DFT results

chalcopyrite AgGaSe₂ was studied in PBE, where its cell volume per atom equals 25.7 Å^3/atom. In experiments on it, the volume is 24.42 Å³/atom (diffraction).